Computed values

| Formula | Symmetry | System | Theory | Remark | Result | experiment |
|---|---|---|---|---|---|---|
| Ir4Co | R-3m, rhombohedral | - | N12 | - | net spin moment 0.31 μB/atom | - |
| Ru2CuAl3 | P4/mmm | - | SCAN | doubtful: it includes the strain energy of another functional's geometry | E_f -0.76 eV per atom | - |
| Mo2Co5Rh | Amm2, orthorhombic | +3% biaxial strain parallel to (010) | GGA-PBEsol | - | theoretical band-gap energy 0.00 eV | - |
| VRe7 | P4/mmm, tetragonal | constrained to the VW7 lattice | PET-OMat-S (machine-learned potential) | - | bulk modulus 250 GPa | - |
| RaMnSeO6 | P312, trigonal | under an applied pressure of 6 GPa | BEEF-vdW | - | mean atomic volume 13.9 Å3/atom | - |
| AgCu | P4/mmm, tetragonal | [110] axis strained uniaxially by -2.25% | PET-OMat-S (machine-learned potential) | - | ΔE vs. the undeformed cell 1.033 meV/atom; uniaxial tensile stress (negative in compression) -0.982 GPa | - |
| HfPtS4 | P1, triclinic | - | r2SCAN+D3(BJ) | - | mean atomic volume 20.7 Å3/atom | - |
| 4H-Ag | P6_3/mmc, hexagonal | [0001] axis strained uniaxially by -2% | LDA | - | theoretical band-gap energy 0.00 eV | unstrained Ag (Fm-3m): band gap 0 eV (a metal, no gap) |
| W2TiO6 | P-6m2 | - | rVV10 | - | D(E) averaged from about 0.2 eV below to about 0.2 eV above EF 0.222 states/eV per atom | - |
| MgAt2 | I-42d, tetragonal | - | r²SCAN | - | CBM effective mass 0.24 m0 | - |
| MgMnCl6 | P312, trigonal | - | G0W0+BSE | - | electron–hole binding energy of the lowest direct excitonic state 1.096 eV; spectral position of the lowest-energy bright exciton 2.131 eV | - |
| YScFe2CGe2 | Cm | - | PET-OMat-S (machine-learned potential) | - | bulk modulus 118 GPa | - |
| Ti3VSe3Te5 | P3m1, trigonal | - | r2SCAN+rVV10 | - | ρ_calc 5.781 g/cm^3; mean NN distance 2.662 Å; lattice parameter a 3.625 Å; c-axis lattice parameter 26.99 Å; mean bond length between the Ti site and its 6 nearest neighbours 2.709 Å | - |
| Y2ScInAs4 | I-4m2, tetragonal | - | r²SCAN | - | E_f -1.26 eV per atom | - |
| TiNiCl6 | P-31m | - | HLE16 | doubtful | mh* (harmonic average over directions) 4.280 m0 | - |
| LiH3NCl | P2_1, monoclinic | - | rev-vdW-DF2 | - | E_f -0.91 eV per atom | LiH3NCl (phase not stated): formation enthalpy -121.1 kcal/mol (single crystal) |
| Ti6MoCu | Pmmm, orthorhombic | - | EAM (force field) | doubtful: it relaxed to a cell whose proportions differ from the given one's by over 8% | energy relative to the I4/mmm ordering -12.98 meV/atom | - |
| Ag2SiO3 | P2_12_12_1, orthorhombic | +1.5% biaxial strain parallel to (001) | r²SCAN | - | mean atomic volume 13.5 Å3/atom | unstrained Ag2SiO3 (P212121): volume 13.35 Å³/atom (diffraction) |
| Zn5SeTe4 | I-4m2, tetragonal | - | MACE-MPA-0 (machine-learned potential) | - | elastic constant C44 29.47 GPa; VRH Poisson's ratio 0.306; polycrystalline P-wave velocity 3.766 km s⁻¹; transverse elastic wave velocity in the polycrystal 1.991 km s⁻¹; θD from the mean sound velocity 216.6 K | - |
| CsRbHgTe | P4222 | - | GGA-PBEsol | - | theoretical band-gap energy 1.83 eV | - |
| RbI | R3m | - | r2SCAN+D3(BJ)-ATM | - | CBM effective mass 0.35 m0 | RbI (Fm-3m): electron mass 0.72 m_e (polaron mass, low temperature, cyclotron resonance) |
| Tl2LiAgBr2Cl2 | Pmm2, orthorhombic | - | PET-OMat-S (machine-learned potential) | - | wavenumber of the lowest-lying optical phonon at the Brillouin zone centre (negative if imaginary) -40.70 cm^-1 | - |
| TiTaSe4 | C2/m, monoclinic | - | PBEsol+DMFT | - | theoretical band-gap energy 0.00 eV | - |
| In2Si2O7 | P2_1/m, monoclinic | [100] axis strained uniaxially by -0.75% | r²SCAN | - | CBM effective mass 0.35 m0 | - |